At the r2SCAN level, Co2Ni2AlSi7 (space group Fmm2) shows a mean density of states in a window of roughly ±0.4 eV centred on E<sub>F</sub> of 0.240 states/eV per atom.

At the r2SCAN level, Ge4 Ni1 Ru1 (space group R-3m) (+1% uniaxial strain along [11-20]) shows a mean density of states in a window of roughly ±0.2 eV centred on E<sub>F</sub> of 0.431 states/eV per atom.

At the PET-OMat-S (machine-learned potential) level, dhcp Al (remark: without LO-TO splitting) shows a highest optical phonon frequency at Γ of 302 cm⁻¹.

At the PBEsol level, rhombohedral GeTe (-1% biaxial strain in the (0001) plane) (remark: without LO-TO splitting) shows a highest optical phonon frequency at Γ of 123 cm⁻¹. When unstrained GeTe (rhombohedral, R3m) is measured, the highest zone-centre phonon is 122 cm⁻¹ (A1 mode, Raman).

At the PBEsol level, Al1 Ga4 N5 (space group I-4m2) (+0.75% biaxial strain in the (100) plane) shows a V/N of 11.4 Å^3/atom.

At the MACE-MPA-0 (machine-learned potential) level, O4 S1 Ta2 (space group C2/m) (at 6 GPa) shows a V/N of 19.9 Å^3/atom.

At the RPBE level, zinc-blende SiGe shows a bulk elastic modulus of 70 GPa.

At the PBE level, LiNbO3-type NiTiO<sub>3</sub> (+2% biaxial strain in the (0001) plane) shows a V/N of 10.4 Å^3/atom. Experiment gives unstrained NiTiO3 (R-3) a volume of 10.11 Å³/atom (diffraction).